First-principles data

AuO$_4$Sr$_2$ in I4/mmm (constrained to the Sr$_2$CuO$_4$ lattice) was studied in DFT-HSE06, where its frequency of the lowest Γ-point optical mode (negative values denote imaginary frequencies) equals 123.6 1/cm.
Within DFT (LDA), 2H-Te$_2$W in P6$_3$/mmc (+0.8% [0001] uniaxial strain) is found to have a mean atomic volume of 24.4 Å³/atom.
KLiMgSe$_2$ in I-4m2 was studied in GW (G0W0 from r²SCAN), where its calculated energy band gap equals 4.29 eV.
In$_2$Na$_2$S$_3$Te in C2 was studied in DFT-PBEsol, where its directionally averaged hole effective mass (harmonic mean) equals 0.560 m0, its Hill-averaged shear modulus G$_H$ equals 7.84 GPa, its E$_{Hill}$ equals 21.29 GPa, its Poisson's ratio from the Hill-averaged bulk and shear moduli equals 0.357 and its v$_L$ (polycrystal) equals 3.111 km/s.
Within DFT-HSE06, CeFeGe$_3$ in I4mm (at 7.5 GPa) is found to have a frequency of the lowest Γ-point optical mode (negative values denote imaginary frequencies) of 117.8 1/cm.
FrRbKH3 in C2/m was studied in DFT-HSE06, where its calculated energy band gap equals 3.31 eV.
Within vdW-DF3-opt2, Ba$_2$CuO$_4$ in I4/mmm is found to have an electronic DOS in a window of about ±0.2 eV centered on the Fermi energy of 0.563 states/eV per atom.
Within DFT (LDA), AuNi$_2$Sn$_2$ in P3m1 is found to have an electronic DOS in a window of about ±0.2 eV centered on the Fermi energy of 0.390 states/eV per atom.
AlCs$_2$F$_6$Rb in Fm-3m was studied in DD-r²SCANH, where its calculated energy band gap equals 12.43 eV.
Within DFT-PBEsol, Ag$_3$Cu$_6$Rh in Pm is found to have a mean atomic volume of 13.3 Å³/atom.
GeIn$_2$MgN$_4$ in I-42m was studied in PET-MAD-S 1.6 (machine-learned potential), where its E$_f$ equals -0.40 eV per atom.
NiPdW in Cmcm was studied in r²SCAN-L, where its electronic DOS in a window of about ±0.2 eV centered on the Fermi energy equals 0.671 states/eV per atom.
Within PET-OMat-S (machine-learned potential), AlInSc$_2$ in P4/mmm (remark: without LO-TO splitting) is found to have a highest phonon wavenumber at q = 0 (without LO–TO splitting) of 252 1/cm.
Li$_3$S$_3$Sc$_2$Te$_3$Y in P31m (ε$_{biax}$ = -0.8% in the (10-10) plane) was studied in DFT-HSE06, where its calculated smallest valence-to-conduction band gap at the same k-point equals 2.466 eV, its energy difference ΔE with respect to the unstrained lattice equals 0.857 meV atom⁻¹ and its average of the two in-plane principal stresses (tension taken as positive) equals -0.701 GPa.
B$_3$Ca$_5$FO$_9$ in Cm (at 8 GPa) was studied in DFT-r2SCAN, where its mean atomic volume equals 11.7 Å³/atom. As measured, B3Ca5FO9 (Cm) at ambient pressure has a volume of 12.59 Å³/atom (diffraction).
Within DFT-HSE06, Hf$_2$N$_2$S in Immm (-3.6% [010] uniaxial strain) is found to have a calculated smallest valence-to-conduction band gap at the same k-point of 3.316 eV.
Within HSEsol+SOC, TiWNi2Zn2 in P-3m1 is found to have an electronic DOS in a window of about ±0.2 eV centered on the Fermi energy of 0.240 states/eV per atom.
Within DFT-PBEsol, HIIn in Immm (remark: without LO-TO splitting) is found to have a highest phonon wavenumber at q = 0 (without LO–TO splitting) of 4048 1/cm.
Within DFT-r2SCAN, NiRuSi$_2$Sr in I-4m2 is found to have a resistivity ρ at 300 K of 20.8 μΩ·cm.
Within DFT-r2SCAN, Sr2IrPtCN in F222 is found to have a mean separation ⟨d⟩ between carbon and its 2 closest neighbors of 1.867 angstrom.
AlCuS$_4$Zn$_2$ in I-42m was studied in DFT-HSE06, where its calculated energy band gap equals 3.10 eV.
AlGa$_2$NP$_2$ in Imm2 was studied in DFT-PBEsol, where its E$_f$ equals -0.45 eV per atom.
Within DFT-PBEsol, MgSe$_6$TeZn$_6$ in R3m is found to have a frequency of the lowest Γ-point optical mode (negative values denote imaginary frequencies) of 23.90 1/cm, an average κ$_L$ at 300 K of 7.420 W/mK, an in-plane (⊥ c) lattice thermal conductivity at 300 K of 8.359 W/mK, a lattice thermal conductivity in the c direction at 300 K of 5.543 W/mK and an isotropic average of the lattice thermal conductivity tensor at 300 K in the absence of isotopic disorder of 7.728 W/mK.
Within rVV10, TiSnPtS6 in P3m1 is found to have a second-order elastic constant C$_{33}$ of 38.28 GPa, a second-order elastic constant C$_{44}$ of 12.36 GPa and a Poisson's ratio from the Hill-averaged bulk and shear moduli of 0.258.